formula & symmetry & case & method & remark & result & observed \\
\hline
Hf2NbO6 & No. 164 & -3% biaxial strain in the (0001) plane & r2SCAN meta-GGA & - & lattice parameter a 3.430 Å; unit-cell parameter c 9.091 Å; density 9.784 g/cm³; mean nearest-neighbor separation 2.131 Å; minimum distance from O to its nearest neighbors 2.127 Å; longest O–X distance (X = first-shell neighbor) 2.516 Å & - \\
Hf5S2Se8 & No. 164 & P-3m1 order with 20% unlike pairs & DFT (PBE) & doubtful: it includes the strain energy of another functional's geometry & energy relative to the P3m1 ordering 0.022 meV atom⁻¹ & - \\
TiS2 & No. 194 & - & r²SCAN+rVV10 & - & V/N 19.6 Å³/atom & TiS2 (C2/m): volume = 39.12 Å³/atom (diffraction) \\
MgZnO2 & No. 164 & - & r2SCAN meta-GGA & - & computed electronic band gap 2.63 eV & Mg0.5Zn0.5O (alloy): band gap = 4.5 eV (film, metastable solid solution) \\
VW2CN2 & No. 8 & +1.5% biaxial strain in the (010) plane & DFT (PBEsol) & - & longest C–X distance (X = first-shell neighbor) 2.176 Å; lattice strain Δd/d_0 of the (010) planes -0.747 % & - \\
Hf3TiO8 & No. 38 & - & r2SCAN meta-GGA & - & density 9.208 g/cm³; mean nearest-neighbor separation 1.994 Å; lattice parameter a 3.524 Å; lattice constant b 7.031 Å; unit-cell parameter c 10.36 Å; avg. NN distance at the Ti site (4 neighbors) 1.956 Å & - \\
hexagonal Li3Sb & No. 194 & - & DFT-LDA & - & arithmetic mean of the Voigt and Reuss shear moduli 27.13 GPa; Young's modulus (Voigt–Reuss–Hill average) 63.74 GPa; elastic stiffness c11 83.98 GPa; elastic stiffness c12 17.95 GPa; elastic stiffness c13 2.06 GPa & - \\
Sn3Ge2Pb & No. 156 & - & PET-OMat-S (machine-learned potential) & without LO-TO splitting & highest-frequency Γ mode without LO–TO splitting 195 cm⁻¹ & - \\
CaVFeO4 & No. 62 & - & r2SCAN meta-GGA & - & largest atomic spin magnetic moment 4.040 μ_B & - \\
Ti2Si4C5 & R-3m & - & PET-OMAD-S (machine-learned potential) & doubtful: it includes the strain energy of another functional's geometry & formation energy -0.28 eV atom⁻¹ & - \\
NbW2Mo & No. 35 & -3% biaxial strain in the (010) plane & LDA (VWN) & - & DOS within ~0.2 eV of E_F 0.441 states/eV per atom; average electron speed at the Fermi level 7.607 10⁵ m/s & - \\
SnSi2O6 & C2 & +2% uniaxial strain along [100] & HSE06@PBE & - & computed electronic band gap 5.34 eV & - \\
VS2 & - & sheet, +1% biaxial strain in its plane & DFT (PBE) & - & ionization energy 5.96 eV & - \\
GeSn3S5Se3 & No. 6 & -0.8% biaxial strain in the (001) plane & PBE0@PBE & - & computed smallest direct gap 1.826 eV & - \\
CuGaBTe4 & No. 82 & -3% uniaxial strain along [001], other dimensions held & AM05 & - & DOS within ~0.2 eV of E_F 0.390 states/eV per atom; strain energy per atom 4.083 meV atom⁻¹; uniaxial stress σ (positive in tension) -1.735 GPa & - \\
SnSiGe2 & No. 160 & - & PBEsol+SOC & doubtful & DOS within ~0.2 eV of E_F 0.055 states/eV per atom & - \\
L12 LaSn3 & No. 221 & +1.5% uniaxial strain along [001] & r2SCAN meta-GGA & - & strain energy per atom 0.744 meV atom⁻¹; uniaxial stress σ (positive in tension) 0.618 GPa & - \\
MnBi & No. 194 & - & PET-OMat-S (machine-learned potential) & - & V/N 23.2 Å³/atom & - \\
InS & No. 194 & - & PET-OMAD-S+D3(BJ) (machine-learned potential) & - & V/N 24.7 Å³/atom & InS (Pnnm): volume = 23.29 Å³/atom (diffraction) \\
SrCaVO4 & No. 107 & - & DFT-LDA & - & DOS within ~0.2 eV of E_F 0.329 states/eV per atom; spin polarization near E_F 70.03 %; largest atomic spin magnetic moment 0.531 μ_B & - \\
SnSiGe & No. 8 & +1.6% biaxial strain in the (100) plane & GFN1-xTB (tight binding) & - & V/N 26.3 Å³/atom & - \\
HgCoOSe & P3m1 & - & DFT (PBEsol) & not the ground state & V/N 16.9 Å³/atom & - \\
GeSiO4 & No. 65 & -1% biaxial strain in the (001) plane & DFT (PBEsol) & without LO-TO splitting & highest-frequency Γ mode without LO–TO splitting 892 cm⁻¹ & - \\
InGaAlAs3 & P3m1 & - & PBE+D3(BJ) & doubtful: the gap is so narrow that the bands may be crossed or inverted & computed smallest direct gap 0.051 eV & - \\
MnCo7 & No. 35 & - & PET-OMat-S (machine-learned potential) & - & arithmetic mean of the Voigt and Reuss shear moduli 93.95 GPa; Young's modulus (Voigt–Reuss–Hill average) 214.6 GPa; Poisson's ratio ν_H in the Hill approximation 0.142; polycrystalline longitudinal elastic wave velocity v_l 5.026 km/s; v_t (polycrystal) 3.245 km/s; Debye temperature (elastic) 478.6 K & - \\
CuZnAlSb2 & No. 47 & - & DFT (PBE) & - & V/N 21.9 Å³/atom & - \\
Ge5Si & P3m1 & - & MACE-MPA-0 (machine-learned potential) & - & formation energy 0.01 eV atom⁻¹ & - \\
Sn2P & No. 141 & +2.25% biaxial strain in the (001) plane & RPBE & - & DOS within ~0.2 eV of E_F 0.385 states/eV per atom & - \\
Ba3RuTi2O9 & No. 123 & - & SevenNet-0 (machine-learned potential) & - & formation energy -2.68 eV atom⁻¹ & - \\
GeTaCSn & No. 156 & - & DFT (PBEsol) & - & V/N 19.0 Å³/atom & - \\
ScInAl2N4 & No. 156 & - & r2SCAN meta-GGA & - & V/N 12.7 Å³/atom & - \\
Sc2MoN2O2 & No. 187 & on the lattice of Y2MoN2O2 & DFT (PBEsol) & - & computed electronic band gap 0.00 eV & - \\